{"formula": "ScSi", "sg": "Pnma", "xc": "r2SCAN", "plasma energy [eV]": 3.7, "root mean square Fermi speed [×10⁶ m/s]": 0.46, "coupling weighted logarithmic mean phonon energy [meV]": 28, "coupling weighted root mean square phonon energy [meV]": 32, "lambda times mean square phonon energy [meV²]": 220, "phonon energy below which half of lambda lies [meV]": 27}
{"formula": "ScPdGa", "sg": "Pnma", "xc": "r2SCAN", "plasma energy (a) [eV]": 5.6, "plasma energy (b) [eV]": 4.4, "plasma energy (c) [eV]": 3.7}
{"formula": "YNiC", "sg": "P42/mmc", "xc": "r2SCAN", "plasma energy [eV]": 3.7, "root mean square Fermi speed [×10⁶ m/s]": 0.46, "coupling weighted logarithmic mean phonon energy [meV]": 25, "coupling weighted root mean square phonon energy [meV]": 38, "lambda times mean square phonon energy [meV²]": 170, "phonon energy below which half of lambda lies [meV]": 22}
{"formula": "CaLaAgSi3", "sg": "Fmmm", "xc": "r2SCAN", "plasma energy (a) [eV]": 3.2, "plasma energy (b) [eV]": 2.2, "plasma energy (c) [eV]": 3.6}
{"formula": "LaRhGe3", "sg": "I4mm", "xc": "r2SCAN", "plasma energy [eV]": 4.0, "root mean square Fermi speed [×10⁶ m/s]": 0.62, "states of both spins at Fermi level [per eV per atom]": 0.33, "electron phonon coupling lambda": 0.37, "transport electron phonon coupling": 0.36, "phonon energy below which half of the transport coupling lies [meV]": 14, "experiment": "electron–phonon coupling constant = 0.34 (body-centred tetragonal, non-centrosymmetric, single crystal, by McMillan's formula, specific heat with McMillan inversion)"}
{"formula": "CaPtSi", "sg": "P213", "xc": "r2SCAN", "plasma energy [eV]": 2.9, "root mean square Fermi speed [×10⁶ m/s]": 0.62, "states of both spins at Fermi level [per eV per atom]": 0.18, "electron phonon coupling lambda": 0.20, "transport electron phonon coupling": 0.20, "phonon energy below which half of the transport coupling lies [meV]": 14}
{"formula": "MgRh4Zn2Ge", "sg": "P4/mmm", "xc": "r2SCAN", "plasma energy (a) [eV]": 5.8, "plasma energy (c) [eV]": 5.4}
{"formula": "Y2Ga2Te", "sg": "R-3m", "xc": "r2SCAN", "plasma energy [eV]": 2.4, "root mean square Fermi speed [×10⁶ m/s]": 0.59, "coupling weighted logarithmic mean phonon energy [meV]": 17, "coupling weighted root mean square phonon energy [meV]": 18, "lambda times mean square phonon energy [meV²]": 42, "phonon energy below which half of lambda lies [meV]": 19}
{"formula": "TiTe4", "sg": "P4/mcc", "xc": "r2SCAN", "plasma energy [eV]": 2.0, "root mean square Fermi speed [×10⁶ m/s]": 0.38, "coupling weighted logarithmic mean phonon energy [meV]": 9.9, "coupling weighted root mean square phonon energy [meV]": 14, "lambda times mean square phonon energy [meV²]": 54, "phonon energy below which half of lambda lies [meV]": 11}
{"formula": "Pt7Cu", "sg": "Fm-3m", "xc": "PBEsol with spin–orbit coupling", "plasma energy [eV]": 6.2, "root mean square Fermi speed [×10⁶ m/s]": 0.42, "states of both spins at Fermi level [per eV per atom]": 1.23, "electron phonon coupling lambda": 0.39, "transport electron phonon coupling": 0.39, "phonon energy below which half of the transport coupling lies [meV]": 13}
{"formula": "Mo2CoB2", "sg": "Immm", "xc": "r2SCAN", "plasma energy (a) [eV]": 4.1, "plasma energy (b) [eV]": 4.8, "plasma energy (c) [eV]": 3.7}
{"formula": "ZrCo2Si2", "sg": "I4/mmm", "xc": "r2SCAN", "plasma energy (a) [eV]": 3.8, "plasma energy (c) [eV]": 5.6}
{"formula": "GaZr3N2", "sg": "P63/mmc", "xc": "r2SCAN", "plasma energy [eV]": 3.0, "root mean square Fermi speed [×10⁶ m/s]": 0.33, "states of both spins at Fermi level [per eV per atom]": 0.48, "electron phonon coupling lambda": 0.62, "transport electron phonon coupling": 0.64, "phonon energy below which half of the transport coupling lies [meV]": 24}
{"formula": "Zr3CN2", "sg": "P-3m1", "xc": "r2SCAN", "plasma energy [eV]": 7.1, "root mean square Fermi speed [×10⁶ m/s]": 0.91, "coupling weighted logarithmic mean phonon energy [meV]": 34, "coupling weighted root mean square phonon energy [meV]": 43, "lambda times mean square phonon energy [meV²]": 1200, "phonon energy below which half of lambda lies [meV]": 29}
{"formula": "HoPd2Ge2", "sg": "I4/mmm", "xc": "r2SCAN", "plasma energy (a) [eV]": 4.6, "plasma energy (c) [eV]": 7.0}
{"formula": "La5BiTe4", "sg": "I4/mmm", "xc": "PBEsol with spin–orbit coupling", "plasma energy (a) [eV]": 4.3, "plasma energy (c) [eV]": 3.8}
{"formula": "MgTiRh", "sg": "P4/nmm", "xc": "r2SCAN", "plasma energy (a) [eV]": 3.7, "plasma energy (c) [eV]": 2.3}
{"formula": "C15 TaV2", "xc": "PBEsol with spin–orbit coupling", "plasma energy [eV]": 3.3, "root mean square Fermi speed [×10⁶ m/s]": 0.20, "coupling weighted logarithmic mean phonon energy [meV]": 21, "coupling weighted root mean square phonon energy [meV]": 25, "lambda times mean square phonon energy [meV²]": 420, "phonon energy below which half of lambda lies [meV]": 26}
{"formula": "Mo3NiB3", "sg": "Cmcm", "xc": "r2SCAN", "plasma energy (a) [eV]": 3.6, "plasma energy (b) [eV]": 4.1, "plasma energy (c) [eV]": 3.9}
{"formula": "La3NiPt2In3", "sg": "P-62m", "xc": "r2SCAN", "plasma energy [eV]": 3.3, "root mean square Fermi speed [×10⁶ m/s]": 0.30, "coupling weighted logarithmic mean phonon energy [meV]": 10, "coupling weighted root mean square phonon energy [meV]": 12, "lambda times mean square phonon energy [meV²]": 120, "phonon energy below which half of lambda lies [meV]": 11}
{"formula": "Mg3RhAu2In3", "sg": "P-62m", "xc": "r2SCAN", "plasma energy [eV]": 5.1, "root mean square Fermi speed [×10⁶ m/s]": 0.85, "states of both spins at Fermi level [per eV per atom]": 0.26, "electron phonon coupling lambda": 0.32, "transport electron phonon coupling": 0.32, "phonon energy below which half of the transport coupling lies [meV]": 8.2}
{"formula": "Ca2NiPdZn", "sg": "Imm2", "xc": "r2SCAN", "plasma energy (a) [eV]": 5.8, "plasma energy (b) [eV]": 4.2, "plasma energy (c) [eV]": 4.6}
{"formula": "MgAg2In", "sg": "Fm-3m", "xc": "r2SCAN", "plasma energy [eV]": 7.7, "root mean square Fermi speed [×10⁶ m/s]": 1.45, "coupling weighted logarithmic mean phonon energy [meV]": 8.0, "coupling weighted root mean square phonon energy [meV]": 12, "lambda times mean square phonon energy [meV²]": 48, "phonon energy below which half of lambda lies [meV]": 7.7}
{"formula": "Ti2AlC", "sg": "R3m", "xc": "r2SCAN", "plasma energy (a) [eV]": 4.3, "plasma energy (c) [eV]": 1.4}
{"formula": "Nd5Ir2", "sg": "C2/c", "xc": "r2SCAN", "plasma energy [eV]": 2.1, "root mean square Fermi speed [×10⁶ m/s]": 0.23, "coupling weighted logarithmic mean phonon energy [meV]": 7.0, "coupling weighted root mean square phonon energy [meV]": 8.8, "lambda times mean square phonon energy [meV²]": 59, "phonon energy below which half of lambda lies [meV]": 7.2}
{"formula": "ordered IrGa0.5Al0.5", "sg": "P4/mmm", "xc": "PBEsol with spin–orbit coupling", "plasma energy (a) [eV]": 4.4, "plasma energy (c) [eV]": 4.1}
{"formula": "YAuAl3", "sg": "I4mm", "xc": "r2SCAN", "plasma energy [eV]": 4.3, "root mean square Fermi speed [×10⁶ m/s]": 0.76, "coupling weighted logarithmic mean phonon energy [meV]": 14, "coupling weighted root mean square phonon energy [meV]": 22, "lambda times mean square phonon energy [meV²]": 130, "phonon energy below which half of lambda lies [meV]": 13}
{"formula": "Y2MgCu2", "sg": "P4/mbm", "xc": "r2SCAN", "plasma energy [eV]": 4.1, "root mean square Fermi speed [×10⁶ m/s]": 0.35, "coupling weighted logarithmic mean phonon energy [meV]": 10, "coupling weighted root mean square phonon energy [meV]": 13, "lambda times mean square phonon energy [meV²]": 130, "phonon energy below which half of lambda lies [meV]": 11}
{"formula": "antiperovskite SrPt3P", "xc": "PBEsol with spin–orbit coupling", "plasma energy [eV]": 3.4, "root mean square Fermi speed [×10⁶ m/s]": 0.42, "coupling weighted logarithmic mean phonon energy [meV]": 7.2, "coupling weighted root mean square phonon energy [meV]": 11, "lambda times mean square phonon energy [meV²]": 150, "phonon energy below which half of lambda lies [meV]": 5.8}
{"formula": "Ti4ON3", "sg": "Pm-3m", "xc": "r2SCAN", "plasma energy [eV]": 7.7, "root mean square Fermi speed [×10⁶ m/s]": 0.67, "coupling weighted logarithmic mean phonon energy [meV]": 25, "coupling weighted root mean square phonon energy [meV]": 32, "lambda times mean square phonon energy [meV²]": 1300, "phonon energy below which half of lambda lies [meV]": 22}
{"formula": "HfTi2O", "sg": "Cmmm", "xc": "PBEsol with spin–orbit coupling", "plasma energy [eV]": 3.6, "root mean square Fermi speed [×10⁶ m/s]": 0.39, "states of both spins at Fermi level [per eV per atom]": 0.47, "electron phonon coupling lambda": 0.24, "transport electron phonon coupling": 0.27, "phonon energy below which half of the transport coupling lies [meV]": 26}
{"formula": "TiW7", "sg": "Im-3m", "xc": "r2SCAN", "plasma energy [eV]": 5.8, "root mean square Fermi speed [×10⁶ m/s]": 0.79, "coupling weighted logarithmic mean phonon energy [meV]": 19, "coupling weighted root mean square phonon energy [meV]": 22, "lambda times mean square phonon energy [meV²]": 84, "phonon energy below which half of lambda lies [meV]": 20}